Computed values

When CdPbCs₂Cl₆ [No. 123] is calculated with WC, the computed band gap Eg is 1.1 eV. We ran SevenNet-l3i5 (machine-learned potential) on K2PtCl6-type WRb₂Cl₆ ((111) in-plane biaxial strain of -1%) and found that its average volume per atom is 30 Å^3/atom. In the lab, unstrained WRb2Cl6 (Fm-3m) shows a volume of 27.42 Å³/atom (293 K, diffraction). We ran PBE+D3(BJ) on GaSe (gallium monoselenide) [No. 216] and found that its DOS near EF (about ±0.2 eV) is 0.745 states/eV per atom, its mean magnitude of the group velocity on the Fermi surface is 4.121 10⁵ m/s and its energy per atom referenced to the P-6m2 structure is 380.9 meV per atom. When Ag₂Sc [No. 191] (pressure: 3 GPa) is calculated with vdW-DF-cx, the average volume per atom is 18 Å^3/atom. We ran DFT (PBEsol) on rutile NiF2 [P42/mnm] (+1.6% biaxial strain in the (001) plane) and found that its computed minimum direct energy gap is 1.098 eV. When unstrained NiF2 (P42/mnm) is measured, the band gap is 9.0 eV. We ran DFT (r2SCAN) on M-yttrium orthotantalate and found that its ΔHf is -3.6 eV atom⁻¹. As measured, YTaO4 (C2/c) has a formation enthalpy of -2067 kJ/mol, or -3.571 eV/atom (powder, 298 K, oxide melt solution calorimetry). When ordered Mg₀.₅Cd₀.₅S₀.₅Se₀.₅ [No. 160] is calculated with HSE06@PBE, the computed band gap Eg is 2.6 eV. We ran MACE-MPA-0 (machine-learned potential) on Lu₂Si₃N₄O₃ [No. 113] (remark: without LO-TO splitting) and found that its highest optical phonon frequency at Γ is 1085 cm-1. We ran DFT (PBE) on PbTiN2 [R-3m] (at 15 GPa) and found that its DOS near EF (about ±0.2 eV) is 0.135 states/eV per atom. When GaScO₃ [No. 12] is calculated with DFT (PBE), the average volume per atom is 11 Å^3/atom. We ran WC on a 2D form of SnZrS₄ and found that its conduction band minimum below the vacuum level is 6.3 eV. When α-lead difluoride [No. 62] (+1% biaxial strain parallel to (010), zero out-of-plane strain) is calculated with DFT (PBEsol) (remark: doubtful), the reciprocal of the direction-averaged inverse hole effective mass is 1.693 m0. When CsNbO₃ (cesium metaniobate) [No. 38] is calculated with DFT (PBEsol) (remark: doubtful: it includes the strain energy of another functional's geometry), the ΔHf is -2.4 eV atom⁻¹. We ran rev-vdW-DF2 on Zn2CdPbO4 [P4mm] and found that its density ρ is 6.959 g/cm^3, its average distance from each atom to its closest neighbor is 2.111 Å, its unit-cell edge length a is 4.015 Å and its mean Zn-site bond distance (CN = 4) is 2.060 Å. When Li₂CSe₃ [No. 193] is calculated with DFT (PBE) (remark: without LO-TO splitting), the highest optical phonon frequency at Γ is 735 cm-1. When InAlPAs [Pmm2] (+0.5% uniaxial strain along [001]) is calculated with DFT (PBEsol) (remark: doubtful), the total (electronic + ionic) dielectric constant is 13. We ran CHGNet 0.3.0+D3(BJ) (machine-learned potential) on BaSrZr2O6 [Imm2] and found that its average volume per atom is 15 Å^3/atom. When Al₂InP₂As [No. 156] is calculated with PBE+D3(BJ) (remark: doubtful: it includes the strain energy of another functional's geometry), the ΔHf is -0.4 eV atom⁻¹. We ran DFT (r2SCAN) on ordered Al₀.₂₅In₀.₇₅N [No. 8] ((010) in-plane biaxial strain of -0.75%) and found that its longest N bond length in the first coordination shell is 2.215 Å and its strain along the (010) plane normal is 0.646 %. When ordered KCl₀.₅Br₀.₅ [No. 99] is calculated with AM05 (remark: doubtful: it includes the strain energy of another functional's geometry), the ΔHf is -1.8 eV atom⁻¹. When Sc3Si2N3O4 [I-4m2] is calculated with DFT (LDA), the computed minimum direct energy gap is 2.159 eV. We ran DFT (PBEsol) on Nb₂Ta₃HfN₆ [No. 156] (keeping the HfZr₃Nb₂N₆ lattice) and found that its DOS near EF (about ±0.4 eV) is 0.423 states/eV per atom. When MgSnSeTe [No. 156] (keeping the PbMgSeTe lattice) is calculated with RPBE, the average electron effective mass is 0.42 m0. We ran GLLB-SC on a sheet of In2Ga2Se3Te and found that its computed minimum direct energy gap is 1.990 eV. We ran B3LYP on ordered Al₀.₅Sc₀.₅N [No. 156] and found that its computed minimum direct energy gap is 3.334 eV. When SnCdCu₂O₄ [No. 164] ((10-10) in-plane biaxial strain of -0.5%) is calculated with DFT (PBEsol), the lattice constant c is 11.43 Å, the density ρ is 6.080 g/cm^3, the average distance from each atom to its closest neighbor is 1.895 Å, the minimum distance from Cd to its nearest neighbors is 2.262 Å, the longest Cd bond length in the first coordination shell is 2.271 Å and the strain along the (10-10) plane normal is 0.607 %. When Sn2GePb [Pm] is calculated with DFT (LDA), the computed band gap Eg is 0.0 eV. When MnPtO₂ [No. 123] is calculated with DFT (PBE), the magnetization M is 0.0 μ_B/atom. We ran PET-OMat-S (machine-learned potential) on CoFeLa₂Si₂ [No. 115] and found that its C44 is 29.58 GPa. When Co₃Mn₃N₈ [No. 166] is calculated with DFT (PBE), the computed band gap Eg is 0.0 eV. When PdP₂ (palladium diphosphide) [No. 15] ((001) in-plane biaxial strain of +1%) is calculated with DFT (PBEsol), the energy relative to the unstrained structure is 2.126 meV per atom and the mean biaxial stress (tension positive) is 2.095 GPa. When ordered SrHf₀.₅Zr₀.₅O₃ [No. 123] is calculated with DFT (LDA), the computed band gap Eg is 3.4 eV.